Calculated properties

Formula & Space group & System & Method & Remark & Calculated bandgap [eV] & expt. \\
\hline
W$_{5}$TiSb$_{2}$ & P-4m2 & - & SG4 & - & 0.00 & - \\
Pb4Cd2S3Se3 & C2/m & - & DFT (PBEsol) & - & 0.25 & - \\
AcCsSeTe & R3m & uniaxially strained by -2.4% along [0001] & DSH & - & 3.39 & - \\
PdHfGe & P-6m2 & - & PBEsol+DMFT & - & 0.00 & - \\
rock salt silver chloride & Fm-3m & - & GLLB-SC & - & 2.36 & band gap 3.0 eV \\
trivanadium silicide (V$_{3}$Si) & P4/mmm & - & r2SCAN meta-GGA & - & 0.00 & V3Si (Pm-3n): band gap 0 eV (a metal, no gap) \\
InAu$_{2}$Mg$_{4}$ & R-3m & - & DFT-LDA & - & 0.00 & - \\
Al$_{2}$Cu$_{2}$Zn$_{2}$ZrHf & P-4m2 & - & r2SCAN+SOC & - & 0.00 & - \\
Sc$_{2}$Sn$_{2}$Se$_{5}$ & P-3m1 & - & r2SCAN+rVV10 & doubtful: the gap is so narrow that the bands may be crossed or inverted & 0.12 & - \\
LiF$_{2}$ & P-1 & - & r2SCAN50 & - & 8.48 & - \\
Sn$_{2}$NbBa$_{3}$O$_{9}$ & P-3m1 & - & HISS & - & 0.00 & - \\
NaAlNH & P63mc & - & HSE06 hybrid DFT & - & 4.56 & - \\
IrBaGe & P4/nmm & -3% equibiaxial strain in (001) & HSE06 hybrid DFT & - & 0.00 & - \\
PtBaSO$_{6}$ & P312 & - & GW (G0W0 from HSE06) & - & 4.82 & - \\
Sn$_{2}$Pt$_{2}$La & I4/mmm & - & HSE06 hybrid DFT & - & 0.00 & - \\
La$_{2}$Gd$_{2}$ON$_{3}$ & Pm & - & r2SCAN meta-GGA & - & 0.00 & - \\
Pb$_{2}$SeTe & Pmmn & - & DFT (PBEsol) & - & 0.32 & PbSe0.5Te0.5 (alloy, Fm-3m): band gap 0.3 eV (300 K, optical gap) \\
NiMnO$_{2}$ & Cmmm & using the MgNiO$_{2}$ cell parameters & r2SCAN meta-GGA & - & 0.00 & - \\
VRh & Pmma & - & HSE03 & - & 0.00 & - \\
MgCs$_{2}$H$_{4}$ & I4/mmm & -2.4% equibiaxial strain in (100) & DFT (PBEsol) & - & 2.87 & - \\
Zn$_{2}$Zr$_{3}$Hf & P4mm & using the HfZr$_{3}$Cu$_{2}$ cell parameters & r2SCAN meta-GGA & - & 0.00 & - \\
CdSiN$_{2}$ & I-42d & - & PBE0 & - & 3.74 & - \\
indium tantalate (InTaO$_{4}$) & F-43m & - & rSCAN & - & 4.76 & - \\
yttrium sulfide (Y$_{2}$S$_{3}$) & C2/m & - & HSE06 hybrid DFT & - & 2.62 & Y2S3 (monoclinic, P21/m): band gap 2.58 eV \\